With r2SCAN+rVV10, we obtain for Y2SiS (R-3m) a cell volume per atom of 23.1 Å³/atom.

With PBEsol, harmonic, we obtain for Li1 Lu1 O2 (No. 62) (element: Lu) a minimum PBEsol ω_opt at Γ (< 0 if imaginary) of 54 cm⁻¹, a PBEsol maximum zone-center phonon frequency without the nonanalytic term of 678 cm⁻¹, a minimum phonon wavenumber over wave vectors that double the unit cell (DFT-PBEsol, negative when imaginary) of 36 cm⁻¹, a most negative phonon frequency (PBEsol, 0 if no imaginary modes) of 0 cm⁻¹, a PBEsol highest phonon frequency ω_max of 697 cm⁻¹ and a PBEsol mean phonon frequency ⟨ω⟩ of 337 cm⁻¹.

With DFT (r2SCAN), we obtain for Ac2 As2 O3 Ti2 (No. 139) a shear modulus G of 57 GPa.

Calculations on Cr1 Mn1 Pt2 (No. 123) with DFT (r2SCAN) yield a magnetization M of 0.18 μ_B/atom.

Calculations on Fe1 Ge2 La1 Mn1 (No. 67) with DFT (r2SCAN) yield a formation energy from the elements of -0.53 eV atom⁻¹.

With DFT (r2SCAN), we obtain for Hg8 Mn1 Pd1 (No. 139) a theoretical electronic band gap of 0.00 eV.

Calculations on Al3 Cr2 Na5 O10 (No. 2) with r2SCAN+U yield a magnetization M of 0.00 μ_B/atom.

With DFT (r2SCAN), we obtain for sulfate of potash (No. 164) a cell volume per atom of 16.0 Å³/atom. Experimentally, K2SO4 (Pnma) has a volume of 15.36 Å³/atom (200 K, diffraction).

With DFT (r2SCAN), we obtain for N4 Nb3 Y1 (No. 166) a cell volume per atom of 11.5 Å³/atom.

Calculations on Cl1 S1 Th1 (No. 59) with DFT (r2SCAN) yield a formation energy from the elements of -2.18 eV atom⁻¹.

Calculations on Cs2 Gd1 Na1 P2 (No. 72) with DFT (r2SCAN) yield a bulk modulus B_0 of 23 GPa.

With r2SCAN+U, we obtain for F10 Ni3 (No. 2) a cell volume per atom of 11.6 Å³/atom.

With r2SCAN+U, we obtain for Cl3 K1 V1 (No. 62) a max. atomic moment of 2.45 Bohr magnetons, a saturation magnetic polarisation J_s of 0.00 T and an energy of the lowest non-ferromagnetic order relative to the ferromagnetic state of -90.9 meV per magnetic atom.

Calculations on As1 Be1 P1 Si1 (No. 9) with r2SCAN, from the elastic constants yield a longitudinal elastic wave velocity of the polycrystalline aggregate of 7.44 km/s, a polycrystalline shear wave velocity v_s of 4.58 km/s and a Θ_D (elastic) of 574 K.

Calculations on Cl7 Fe1 Mn2 (No. 2) with r2SCAN+rVV10 (remark: the magnetic order is undecided) yield a magnetization M of 0.00 μ_B/atom.

With DFT (r2SCAN), we obtain for Lu1 Mg3 N3 (No. 148) a magnetization M of 0.00 μ_B/atom.

With DFT-PBE, we obtain for Cs5 Gd1 S4 (No. 111) a cell volume per atom of 56.1 Å³/atom.

With DFT (r2SCAN), we obtain for Rb34 S24 Sr7 (No. 1) a formation energy from the elements of -1.44 eV atom⁻¹.

With DFT (r2SCAN), we obtain for Li3ScIr2Sb2 (I-42d) a magnetization M of 0.00 μ_B/atom.

With DFT-PBE, we obtain for N1 Sb1 Yb3 (No. 221) a formation energy from the elements of -1.07 eV atom⁻¹.

With hybrid DFT (HSE06), we obtain for As2 Cs1 H1 O6 (No. 82) a theoretical electronic band gap of 5.49 eV.

Calculations on ThS2 (P63mc) with r2SCAN+rVV10 yield a theoretical electronic band gap of 3.07 eV.

With DFT-PBE, we obtain for Al1 Cu1 Fe2 (No. 139) a formation energy from the elements of -0.15 eV atom⁻¹.

Calculations on cobalt sesquioxide (No. 12) with r2SCAN+U+rVV10 yield a cell volume per atom of 10.4 Å³/atom.